DFT results

| Crystal | Symmetry | System | Method | Remark | Result | experimental value |
|---|---|---|---|---|---|---|
| tetragonal Rb$_{2}$CdF$_{2}$I$_{2}$ | I4/mmm | - | DFT-HSE06 | - | theoretical band gap 3.76 eV | - |
| hexagonal MoVC$_{2}$ | P6$_{3}$/mmc | - | DFT-r2SCAN | - | density of states within about 0.2 eV of the Fermi energy 0.726 states/eV per atom | - |
| rhombohedral Ba$_{2}$Cu$_{3}$ | R$\bar{3}$m | - | MACE-MPA-0 (machine-learned potential) | - | elastic tensor component C$_{44}$ 17.36 GPa; VRH Poisson's ratio 0.285; longitudinal sound velocity v$_{l}$ (polycrystalline) 2.895 km/s; S-wave velocity of the polycrystalline material 1.587 km/s; Debye temperature derived from elastic moduli 170.3 K | - |
| Ba4SSe3 | P4/mmm | - | BLYP | without LO-TO splitting | highest phonon wavenumber at q = 0 (without LO–TO splitting) 187 cm⁻¹ | - |
| Hg2Be3S3Te2 | R3m | - | DFT-PBEsol | - | formation energy -0.37 eV atom⁻¹ | - |
| zinc blende HgSe | - | -1% uniaxial strain along [111] | DFT (LDA) | without LO-TO splitting | highest phonon wavenumber at q = 0 (without LO–TO splitting) 138 cm⁻¹ | unstrained HgSe (F-43m): highest zone-centre phonon 133 cm⁻¹ (90 K, Raman scattering) |
| AuCuAl2O4 | P-6m2 | at 4 GPa | DFT-HSE06 | - | length of lattice vector a 2.860 Å; lattice parameter c 11.67 Å; mass density 7.603 g/cm³; mean NN distance 1.905 Å; average Al-site bond length (6 nearest neighbors) 1.904 Å | - |
| monoclinic CdBiS$_{2}$Br | C2/m | - | DFT-PBEsol | - | lowest Γ-point phonon frequency excluding acoustic modes (imaginary reported as negative) 37.11 cm⁻¹; one-third of the trace of the high-frequency dielectric tensor 9.090; zero-frequency electronic refractive index (directional average) 3.015 | - |
| orthorhombic Ga$_{5}$AlP$_{4}$As$_{2}$ | Pmm2 | - | N12 | - | volume per atom 20.7 Å3/atom | - |
| AlInWO6 | P312 | +1% biaxial strain in the (10-10) plane | DFT-r2SCAN | - | lattice parameter c 4.407 Å; mass density 7.318 g/cm³; mean NN distance 1.952 Å; minimum distance from O to its nearest neighbors 1.921 Å; longest O–X distance (X = first-shell neighbor) 2.153 Å; out-of-plane strain normal to (10$\bar{1}$0) -0.767 % | - |
| tetragonal VMo$_{3}$ | P4/mmm | - | DFT-PBEsol | - | theoretical band gap 0.00 eV | - |
| tetragonal Ti$_{4}$IrAg | P4/mmm | - | DFT-HSE06 | - | density of states within about 0.2 eV of the Fermi energy 0.341 states/eV per atom | - |
| tetragonal Cr$_{4}$Ga | I4/m | - | DFT-PBEsol | - | density of states within about 0.2 eV of the Fermi energy 0.702 states/eV per atom; VRH shear modulus G 124.5 GPa; modulus of elasticity (Hill average) 319.2 GPa; elastic tensor component C$_{11}$ 406.5 GPa; elastic tensor component C$_{12}$ 149.1 GPa; elastic tensor component C$_{13}$ 167.3 GPa | - |
| monoclinic Sn$_{2}$PbSi | C2 | - | PET-MAD-S 1.6 (machine-learned potential) | - | volume per atom 32.4 Å3/atom | - |
| Cu2O | Pn-3m | +2.25% uniaxial strain along [111], other dimensions held | rigid-ion Morse (force field) | - | E$_{strained}$ − E$_{unstrained}$ 2.747 meV atom⁻¹; applied uniaxial stress (σ > 0 for tension) 2.977 GPa | - |
| rhombohedral Pb$_{5}$ZnS$_{3}$Se$_{3}$ | R3 | - | r2SCAN+rVV10+SOC | - | theoretical smallest valence-to-conduction band gap at the same k-point 1.041 eV | - |
| GaAl4N5 | I4/m | +1% uniaxial strain along [001] | WC | - | theoretical smallest valence-to-conduction band gap at the same k-point 3.647 eV | - |
| monoclinic SrZn$_{2}$Cl$_{5}$F | Cm | - | DFT-r2SCAN | doubtful: the cell and its end members may not have kept one structure | mixing enthalpy with respect to C2/m SrZn$_{2}$F$_{6}$ and C2/m SrZn$_{2}$Cl$_{6}$ 32.24 meV atom⁻¹ | - |
| Föppl-structure LiO | - | +1.6% biaxial strain in the (10-10) plane, other dimensions held | vdW-DF | - | theoretical band gap 2.19 eV | unstrained LiO (P63/mmc): optical gap 3.0 eV (powder, 295 K, UV/Vis diffuse reflectance) |
| rhombohedral ScFeB$_{2}$O$_{6}$ | R$\bar{3}$ | - | DFT-PBEsol | not the ground state | formation energy -2.43 eV atom⁻¹ | - |
| zinc-blende GaSb | F-43m | -1.2% biaxial strain in the (111) plane | r2SCAN+rVV10 | - | volume per atom 28.0 Å3/atom | - |
| cubic ZnNbCu$_{4}$ | F$\bar{4}$3m | on the lattice of MgNbCu4 | DFT-r2SCAN | - | lowest Γ-point phonon frequency excluding acoustic modes (imaginary reported as negative) 72.76 cm⁻¹ | - |
| orthorhombic Pb$_{7}$ZnTe$_{8}$ | Pmmm | - | DFT-HSE06 | - | volume per atom 33.3 Å3/atom | - |
| SrBaNI | P-3m1 | - | DFT-PBEsol | - | VRH shear modulus G 22.51 GPa; modulus of elasticity (Hill average) 57.57 GPa; elastic tensor component C$_{11}$ 71.51 GPa; elastic tensor component C$_{12}$ 30.76 GPa; elastic tensor component C$_{13}$ 25.48 GPa | - |